Simulation summary

DFT (LDA) gives Cd$_2$SeTe (No. 31) a calculated band gap of 0.17 eV.
DFT-HSE06 predicts that HfCu$_2$S$_2$Se (No. 12) has a calculated band gap of 1.67 eV.
DFT-PBEsol predicts that YB2C2 (I4/mcm) has a calculated band gap of 0.00 eV. Experimentally, YB2C2 (phase not stated) has a band gap of 0 eV (a metal, no gap).
HISS+SOC predicts that the (010) surface of Ba2HgO2Br2 (C2/m) (10.6 Å film) has a calculated band gap of 4.75 eV.
DFT-HSE06 predicts that RbBS$_2$ (No. 167) has a calculated band gap of 3.88 eV.
DFT-HSE06 predicts that Cu$_2$Sr$_2$SSeF$_2$ (No. 99) has a calculated band gap of 2.60 eV.
DFT-PBEsol predicts that a slab cut parallel to the (110) plane of RuMnNbTi (t ≈ 9 Å, outermost Mn atoms replaced with Co) has a calculated band gap of 0.00 eV.
DFT-PBEsol gives the (010) NbGaO$_4$ surface (No. 13) (11.1 Å thin film) a calculated band gap of 2.68 eV.
DFT (LDA) gives the (10$\bar{1}$0) Sn$_2$Ag$_2$Mg$_2$Sr surface (No. 166) (6.8 Å thin film) a calculated band gap of 0.00 eV.
EV93 predicts that In$_2$F$_3$ (No. 12) has a calculated band gap of 1.24 eV.
DFT (LDA) gives the (001) wolframite-type TaGaO$_4$ surface (7.4 Å thin film) a calculated band gap of 2.74 eV. In the lab, bulk TaGaO4 (P2/c) shows a band gap of 4.61 eV (powder, diffuse reflectance).
DFT-HSE06 gives a slab cut parallel to the (110) plane of Y$_2$MgCa (film thickness ~8 Å, plane indexed on the ordered lattice) a calculated band gap of 0.00 eV.
DFT-HSE06 predicts that the (010) surface of AlCu (P21/m) (10.0 Å film) has a calculated band gap of 0.00 eV. Experiment gives bulk AlCu (body-centered orthorhombic) a band gap of 0 eV (metallic, no gap).
DFT-HSE06 predicts that the (10$\bar{1}$0) Al$_6$Au$_3$Sr$_2$ surface (No. 189) (13.7 Å thin film) has a calculated band gap of 0.00 eV.
DFT-r2SCAN predicts that the (101) Mo$_4$BSi surface (No. 124) (5.5 Å thin film) has a calculated band gap of 0.00 eV.
HISS predicts that the (0001) Cu$_2$NiMg$_4$ surface (No. 166) (7.0 Å thin film) has a calculated band gap of 0.00 eV.
DFT-HSE06 gives Sn$_5$CdTe$_2$S$_4$ (No. 12) a calculated band gap of 0.48 eV.
HSE12s gives the (11$\bar{2}$0) TcCs$_2$F$_6$ surface (No. 164) (12.4 Å thin film) a calculated band gap of 0.00 eV.
DFT-PBEsol predicts that MnCoFe6Ni16 (Cmmm) has a calculated band gap of 0.00 eV.
MS-PBEl gives a two-dimensional (2D) nanosheet of La$_2$SeF$_2$Cl$_2$ (No. 166) (layer number N = 1) a calculated band gap of 3.07 eV.
DFT-HSE06 gives the (100) PtLaGe$_3$ surface (No. 107) (6.7 Å thin film) a calculated band gap of 0.00 eV.
DFT-HSE06 predicts that a slab cut parallel to the (100) plane of Cu$_5$Pd$_7$ (approximately 7 Å in thickness, {10-10}-oriented in the parent hexagonal frame, lithium in place of the outermost copper) has a calculated band gap of 0.00 eV.
DFT-PBEsol predicts that Zr$_4$C$_3$P (No. 166) has a calculated band gap of 0.00 eV.
DFT-PBEsol gives the (100) Cd$_3$Mg$_2$STe$_4$ surface (No. 44) (9.0 Å thin film) a calculated band gap of 1.95 eV.